Computed values

NaAs in P4/mmm was studied in optB88-vdW, where its volume equals 21 A^3/atom.
PtNi2Cu4 in R3m (+2% uniaxial strain along [0001]) was studied in PET-OMat-S (machine-learned potential), where its volume equals 12 A^3/atom.
Within rev-vdW-DF2, NbSbI in P-6m2 is found to have a volume of 25 A^3/atom.
Within PBEsol, SnMgSe2 in R-3m is found to have a volume of 24 A^3/atom.
Mg3Zn4S3Se4 in Imm2 (-3% biaxial strain in the (001) plane) was studied in vdW-DF-cx, where its volume equals 23 A^3/atom.
monoclinic Ga2O3 (+1.5% biaxial strain in the (001) plane) was studied in MACE-MPA-0+D3(BJ) (machine-learned potential), where its volume equals 11 A^3/atom. When unstrained Ga2O3 (C2/m) is measured, the volume is 10.44 Å³/atom (273 K, diffraction).
CsCl-type CoAl (+2% biaxial strain in the (001) plane) was studied in r2SCAN, where its volume equals 12 A^3/atom.
Within PBEsol, Si3GeSn2 in I-4m2 (at 3 GPa) is found to have a volume of 24 A^3/atom.
Within PBE+U, YLu3V4O16 in C222 is found to have a volume of 13 A^3/atom.
Within PBEsol, Al2PAs in Pmn21 (+1.6% biaxial strain in the (001) plane) is found to have a volume of 22 A^3/atom.
Within PBEsol, InScO3 in P3m1 (+1.2% biaxial strain in the (11-20) plane) is found to have a volume of 12 A^3/atom.
Within PBEsol, stishovite (SiO2) in P42/mnm is found to have a volume of 8 A^3/atom. Experiment gives SiO2 (P42/mnm) a volume of 7.75 Å³/atom (diffraction).
cubic BaTiO3 in Pm-3m was studied in r2SCAN, where its volume equals 13 A^3/atom. As measured, it has a volume of 12.86 Å³/atom (diffraction).
Li2AuGe in F-43m (+1.6% uniaxial strain along [001]) was studied in PBE, where its volume equals 15 A^3/atom. In the lab, unstrained Li2AuGe (F-43m) shows a volume of 14.68 Å³/atom (diffraction).
HfNb2CN2 in P3m1 was studied in PET-OMat-S (machine-learned potential), where its volume equals 11 A^3/atom.
Within r²SCAN+D3(BJ), InGaPAs in P3m1 (+3% biaxial strain in the (0001) plane) is found to have a volume of 25 A^3/atom.
Within PBE, Sr2VNbO6 in P4/mmm (-1.5% biaxial strain in the (001) plane) is found to have a volume of 12 A^3/atom.
Within MACE-MPA-0 (machine-learned potential), NaBiO2 in P21/m is found to have a volume of 20 A^3/atom. In the lab, NaBiO2 (C2/c) shows a volume of 15.60 Å³/atom (diffraction).
Within PBEsol, L12 Fe3Ni (+0.5% uniaxial strain along [001]) is found to have a volume of 11 A^3/atom.
ordered LiCl0.5Br0.5 in P3m1 (+1% biaxial strain in the (0001) plane) was studied in revPBE+D3(BJ), where its volume equals 22 A^3/atom.
Within SevenNet-0 (machine-learned potential), Suzuki-type Li6CoCl8 is found to have a volume of 18 A^3/atom. As measured, it has a volume of 17.99 Å³/atom (diffraction).
Within PET-OMat-S (machine-learned potential), Ba2SrIrO6 in Fm-3m (-3% uniaxial strain along [001]) (remark: not the ground state) is found to have a volume of 16 A^3/atom. Experiment gives unstrained Ba2SrIrO6 (R-3m) a volume of 15.63 Å³/atom (298 K, diffraction).
WPbSi2O8 in Pmmm (at 7.5 GPa) was studied in PBE, where its volume equals 11 A^3/atom.
Within PBEsol, ThRh2Si2 in I4/mmm is found to have a volume of 17 A^3/atom.
Within MACE-MPA-0 (machine-learned potential), Na2La2O3Se in Imm2 is found to have a volume of 22 A^3/atom.
beta-Hg2MoO4 in P21/c (+0.8% uniaxial strain along [001]) was studied in PET-OMat-S+D3(BJ) (machine-learned potential), where its volume equals 18 A^3/atom.
Within PBEsol, Hf2TaNbC4 in C2/m (-3% biaxial strain in the (001) plane) is found to have a volume of 11 A^3/atom.
CoGeH3 in Cmcm was studied in LDA, where its volume equals 8 A^3/atom.
Within GFN1-xTB (tight binding), Pt7Li in Fm-3m is found to have a volume of 16 A^3/atom. In the lab, it shows a volume of 14.41 Å³/atom (diffraction).
Ag2PbSnSe4 in I-4 was studied in PBE+D3(BJ), where its volume equals 31 A^3/atom.
LiV2O4 in P21/m (-3% uniaxial strain along [001]) was studied in PBE, where its volume equals 11 A^3/atom. As measured, unstrained LiV2O4 (Fd-3m) has a volume of 10.00 Å³/atom (295 K, diffraction).
Within PBEsol, Ga5AlAs6 in P3m1 is found to have a volume of 23 A^3/atom.